Formula & Space group & Case & lab value & Method & Remark & Result \\
\hline
Cs3Rb5S4 & Pm & - & - & DFT-r2SCAN & - & static dielectric constant κ 9 \\
Cd3Zr & P4/mmm & - & volume = 20.99 Å³/atom (diffraction) & SCAN+rVV10 & - & cell volume per atom 20 Å³/atom \\
Ca2Ni3Au & R-3m & - & - & DFT-HSE06 & - & softest optical mode frequency at q = 0 (negative if unstable) 103.2 1/cm \\
HfGeSe4 & I4_1/a & +1.2% uniaxial deformation along [100] & - & SevenNet-0 (machine-learned potential) & - & energy difference ΔE with respect to the unstrained lattice 0.635 meV atom⁻¹; uniaxial stress σ (positive in tension) 0.749 GPa \\
MnCo2Al & Fm-3m & +2.4% biaxial strain in the (111) plane, other dimensions held & - & CHGNet 0.3.0 (machine-learned potential) & - & softest optical mode frequency at q = 0 (negative if unstable) 125.8 1/cm \\
Ag3AlGa2O6 & C2/m & - & - & DFT-r2SCAN & - & density 6.964 g/cm³; average nearest-neighbor distance 1.980 angstrom; unit-cell edge length a 5.109 angstrom; b lattice parameter 8.849 angstrom; lattice parameter c 6.412 angstrom; β angle of the conventional unit cell 105.4 ° \\
In2GaP2As & I-4m2 & under biaxial strain of +1.5% in the (001) plane & - & BEEF-vdW & - & energy difference ΔE with respect to the unstrained lattice 2.943 meV atom⁻¹; half-trace of the in-plane stress tensor (compression negative) 1.228 GPa \\
CuSc2AsS2 & I-4m2 & - & - & N12 & - & c13 60.31 GPa; c33 77.52 GPa; c44 11.42 GPa; ν (Hill average) 0.421; longitudinal sound velocity vl (polycrystalline) 4.784 km s⁻¹; polycrystalline transverse sound velocity 1.764 km s⁻¹ \\
NaCa4B3N6 & Im-3m & - & - & rVV10 & without LO-TO splitting & ω_max(Γ) 1727 1/cm \\
GeBr2 & P-3m1 & - & - & r2SCAN+rVV10 & - & highest zone-center phonon frequency of the computed cell 196.8 1/cm \\
CdHgSn2Se2 & Pm & - & - & HSEsol & - & density of states N(E) averaged over approximately EF ± 0.4 eV 0.224 states/eV per atom; energy of mixing ΔE_mix (reference states: HgSnSe and CdSnSe, both in space group P3m1) -2.189 meV atom⁻¹ \\
RhPdZn2 & P4/mmm & - & - & DFT-r2SCAN & - & phonon-induced electrical resistivity parallel to the basal plane at 300 K 3.542 micro-ohm cm; phonon resistivity ρph parallel to c at T = 300 K 4.303 micro-ohm cm; electron-phonon coupling strength λ 0.094; electronic mean free path at T = 300 K 42.59 nm \\
ordered AlAs0.625Sb0.375 & R3m & - & - & DFT-PBEsol & - & calculated lowest direct band-gap energy E_dir 0.542 eV \\
LiCu3SSe & P3m1 & - & - & DFT (LDA) & - & formation energy -0.3 eV per atom \\
Sc3Zr & P-6m2 & - & - & DFT-PBEsol & - & density of states N(E) averaged over approximately EF ± 0.2 eV 1.836 states/eV per atom; avg. Fermi velocity vF 2.058 10⁵ m/s; unscreened plasma energy averaged over polarisation directions 3.583 eV; bare in-plane plasma frequency ωp,ab 3.237 eV; c-axis Drude plasma frequency 4.191 eV; product of resistivity and electron mean free path, averaged over directions 9.832 10⁻¹⁶ Ω m² \\
ordered Mg0.5Zn0.5PbAs2 & I-4 & - & - & vdW-DF3-opt1 & - & softest optical mode frequency at q = 0 (negative if unstable) 41.31 1/cm \\
ordered AlP0.5As0.5 & P-4m2 & -1.2% uniaxial deformation along [001] & - & PET-MAD-S 1.6 (machine-learned potential) & - & energy difference ΔE with respect to the unstrained lattice 0.708 meV atom⁻¹; uniaxial stress σ (positive in tension) -0.884 GPa \\
Sc2MnAgC & P4/mmm & - & - & DFT-PBEsol & - & cell volume per atom 15 Å³/atom \\
NaLiTe & F-43m & - & - & AM05 & - & average electron effective mass 0.24 m_0 \\
CoPt4Ni & P4/mmm & - & - & DFT-PBEsol & - & polycrystalline transverse sound velocity 2.450 km s⁻¹; θD from the mean sound velocity 341.9 K \\
IrAgCu2 & P4/mmm & at 5 gigapascals & - & HISS & - & calculated band-gap energy 0.0 eV \\
WMoCuPt & Pmmm & - & - & PET-OMAD-S (machine-learned potential) & without LO-TO splitting & ω_max(Γ) 211 1/cm \\
TaPd2Pt & P4/mmm & - & - & DFT (LDA) & - & θD from the mean sound velocity 303.7 K \\
Ti5S4 & I4/m & - & - & DFT-r2SCAN & without LO-TO splitting & ω_max(Γ) 384 1/cm \\